Calculated properties

compound & space group & case & functional & remark & result & experiment \\
\hline
indium gallium antimonide (In$_2$GaSb$_3$) & Imm2 & - & WC & doubtful: it includes the strain energy of another functional's geometry & formation energy -0.09 eV/atom & - \\
Sb & Pm-3m & at 4.5 GPa & LDA & - & density of states within about 0.2 eV of the Fermi level 0.455 states/eV per atom; mean Fermi velocity 16.14 10⁵ m/s & - \\
barium calcium titanium oxide (BaCaTi$_2$O$_6$) & P4mm & +1% strain applied along the [110] axis & GGA-PBE & doubtful & electron effective mass 0.70 m_e & - \\
ordered Hf$_{0.5}$Zr$_{0.5}$O$_2$ & P-4m2 & - & GGA-PBE & - & mean electronic relative permittivity 5.237; lowest optical phonon at the zone centre (negative if imaginary) 66.92 cm⁻¹ & - \\
palladium antimonide (PdSb) & P6$_3$/mmc & wurtzite input cell & GGA-PBE & - & density of states within about 0.2 eV of the Fermi level 0.690 states/eV per atom; energy relative to the P63/mmc structure 260.7 meV/atom & - \\
titanium manganese antimonide (Ti$_5$MnSb$_2$) & I4/mcm & - & GGA-PBE & - & volume 17.7 Å³/atom & - \\
C$_2$SiTi & P6$_3$mc & - & GGA-PBE & - & theoretical band gap 1.02 eV & - \\
BC2N & Pmm2 & -2.25% biaxial strain in the (100) plane & SevenNet-0+D3(BJ) (machine-learned potential) & without LO-TO splitting & highest zone-center phonon 1183 cm-1 & - \\
intermetallic Li$_2$AgIn & Fm-3m & - & r²SCAN & - & density of states within about 0.2 eV of the Fermi level 0.288 states/eV per atom; mean Fermi velocity 11.54 10⁵ m/s; shear modulus (Hill average) 19.12 GPa; Young's modulus (Hill average) 49.49 GPa; elastic constant C11 47.54 GPa; elastic constant C12 36.36 GPa & - \\
calcite-type BO$_3$Sc & R-3c & sheared by +3.6% between the [0001] and [1-100] axes & HSEsol & - & theoretical band gap 6.20 eV & - \\
As$_2$GaIn$_2$P & P3m1 & - & GGA-PBE & - & lattice constant a 4.216 Å; lattice constant c 10.39 Å; density 4.986 g/cm³; mean distance to the nearest neighbour 2.556 Å & - \\
CdHgSeTe & P3m1 & sheared by +2.25% between the [0001] and [11-20] axes & LAK & - & theoretical band gap 0.00 eV & - \\
ordered Mg$_{0.5}$Zn$_{0.5}$O & P4/mmm & -2.25% biaxial strain parallel to (100), zero out-of-plane strain & GW (G₀W₀@PBE) & - & theoretical band gap 3.37 eV & Mg0.5Zn0.5O (alloy, P63mc): band gap = 4.5 eV (film) \\
AsGa$_2$In$_2$P$_3$ & Pmm2 & - & HSE06@PBE & - & theoretical smallest direct gap 1.332 eV & - \\
Al$_2$NP & P-6m2 & - & LDA & - & lowest optical phonon at the zone centre (negative if imaginary) -285.8 cm⁻¹ & - \\
Cd$_5$S$_3$Se$_3$Zn & P3m1 & - & r²SCAN & without LO-TO splitting & highest zone-center phonon 316 cm-1 & - \\
CaF$_2$Na$_2$O & P4/mmm & +1% biaxial strain parallel to (001) & GGA-PBE & - & volume 17.3 Å³/atom & - \\
GdSiNO2 & P63/mcm & - & PBE+U & - & magnetic moment 1.34 μB/atom & - \\
CoBC & P-6m2 & - & GGA-PBE & - & density of states within about 0.2 eV of the Fermi level 1.016 states/eV per atom; mean Fermi velocity 1.915 10⁵ m/s; spin polarisation near the Fermi level -86.93 %; largest spin moment on one atom 1.584 μB & - \\
yttrium scandium aluminum nitride (YSc$_2$AlN$_4$) & P4/mmm & - & GGA-PBE & - & elastic constant C33 361.0 GPa; elastic constant C44 145.0 GPa; Poisson's ratio (Hill average) 0.199; longitudinal speed of sound in a polycrystal 8.823 km/s; transverse speed of sound in a polycrystal 5.407 km/s; elastic Debye temperature 779.8 K & - \\
ordered In$_{0.5}$Ga$_{0.5}$Se & - & two-dimensional crystal, ε$_{xx}$ = +3.2%, other strain components zero, x ∥ shortest lattice vector & HSE03 & doubtful & ionization potential 6.19 eV & - \\
cadmium mercury zinc telluride (CdHg$_2$ZnTe$_4$) & Pmm2 & +1.2% strain applied along the [001] axis & rev-vdW-DF2 & - & energy relative to the unstrained cell 0.264 meV/atom; uniaxial stress, positive in tension 0.273 GPa & - \\
ordered Sc$_{0.6}$In$_{0.4}$N & I4/mmm & +1.5% biaxial strain parallel to (110) & GGA-PBEsol & - & lattice constant a 3.221 Å; lattice constant c 23.14 Å; density 6.013 g/cm³; mean distance to the nearest neighbour 2.237 Å; shortest distance from N to its first shell of neighbours 2.209 Å; longest distance from N to its first shell of neighbours 2.398 Å & - \\
zinc tin nitride (ZnSnN$_2$) & Ima2 & - & r²SCAN & - & volume 16.9 Å³/atom & - \\